* V (P63/mmc): PBEsol atomic volume 13 Å³/atom [experiment: V (Im-3m): volume 13.83 Å³/atom (298 K, diffraction)]
* TaCo2Ni (I-4m2), +1.5% shear strain between [100] and [001]: PBEsol+DMFT maximum PM-phase persistent d-shell moment 0.512 Bohr magnetons, maximum instantaneous local moment of a d shell 1.493 Bohr magnetons, quasiparticle mass enhancement factor m*/mb 1.747